Computed values

EAM (force field) predicts that Pd₃Ag₅ in C2/m has a cell volume per atom of 16.1 Å³/atom.
GGA-PBEsol predicts that HgFeO in C2/m has a cell volume per atom of 15.8 Å³/atom.
r²SCAN gives La3NbO7 in Cmcm a cell volume per atom of 14.9 Å³/atom. In the lab, La3NbO7 (Cmcm) shows a volume of 15.01 Å³/atom (diffraction).
MACE-MPA-0 (machine-learned potential) gives Rh₃IrRu₂Zr₂ in Fmmm a cell volume per atom of 15.7 Å³/atom.
r²SCAN predicts that BiInS3 in Pnma has a cell volume per atom of 24.5 Å³/atom.
r²SCAN gives ScGa₂YN₄ in Pmm2 a cell volume per atom of 13.8 Å³/atom.
PET-MAD-S 1.6+D3(BJ) (machine-learned potential) gives Bi₄Se₃Te₃ in Cm a cell volume per atom of 31.6 Å³/atom.
GGA-PBEsol gives CoFe₄Si in P4/mmm a cell volume per atom of 10.7 Å³/atom.
r²SCAN predicts that HgZn₅Se₄Te₂ in P31m has a cell volume per atom of 25.7 Å³/atom.
r2SCAN+D3(BJ) predicts that Sn₂ZrSe₆ in P-31m has a cell volume per atom of 26.6 Å³/atom.
HSE06 gives CaSn2Te3 in P-3m1 a cell volume per atom of 32.6 Å³/atom.
mBEEF gives RbKScSbTe4 in P2/m a cell volume per atom of 35.6 Å³/atom.